HfWO4 (hafnium tungsten oxide) [Pc], (010)-plane biaxial strain: -1.6% by DFT (PBE) → a-axis lattice constant 4.982 Å, lattice constant b 5.147 Å, unit cell dimension c 5.246 Å, mass per unit volume 10.77 g/cm3, average nearest-neighbor distance 2.052 Å, shortest Hf–neighbor distance in the first coordination shell 2.053 Å
titanium orthosilicate [Cmmm], in the SnSiO4 lattice by HSE06 hybrid DFT → calculated direct gap Eg,dir 2.437 eV
ReMoO6 (rhenium molybdenum oxide) [P4/mnc] by DFT (PBE) (remark: doubtful: it includes the strain energy of another functional's geometry) → total-energy difference E − E(ordered P4212) -11.23 meV per atom
GaInAsSb [Pmm2] by PBE+D3(BJ) → volume 28.6 Å³/atom
bismuth sulfide [Pnma], uniaxially strained by +2% along [010] by PET-MAD-S 1.6+D3(BJ) (machine-learned potential) → volume 25.1 Å³/atom [lab value: unstrained Bi2S3 (Pnma): volume 24.91 Å³/atom (diffraction)]
1T-titanium diselenide, under 2 GPa pressure by GFN1-xTB (tight binding) (remark: doubtful: it relaxed to a cell whose proportions differ from the given one's by over 8%) → softest optical mode frequency at q = 0 (negative if unstable) 130.7 cm⁻¹
NbWO4 (niobium tungsten oxide) [Pmn2_1], shear strain of +3% between the [100] and [001] directions by r2SCAN meta-GGA → average nearest-neighbor distance 1.985 Å, shortest O–neighbor distance in the first coordination shell 1.962 Å, largest O–ligand distance in the first coordination shell 2.083 Å
titanium dioxide [Fd-3m] by DFT (PBEsol) → modulus of rigidity (Hill average) 16.68 GPa, Young's modulus E in the Hill approximation 47.31 GPa, Voigt-Reuss-Hill Poisson ratio ν_VRH 0.418, polycrystalline longitudinal sound velocity 8.054 km s⁻¹, S-wave velocity of the polycrystalline material 3.021 km s⁻¹, elastic-constant Debye temperature TD 352.9 K [lab value: TiO2 (phase not stated): shear modulus 112 GPa, Young's modulus 287 GPa (single crystal), Debye temperature 760 K (limit as T approaches 0 K); TiO2 (rutile, P42/mnm): Poisson's ratio 0.278 (single crystal, 298 K, Hill average from single-crystal constants, ultrasonic pulse), longitudinal speed of sound 9.2 km/s (polycrystal), transverse speed of sound 5.04 km/s (isotropic polycrystalline average)]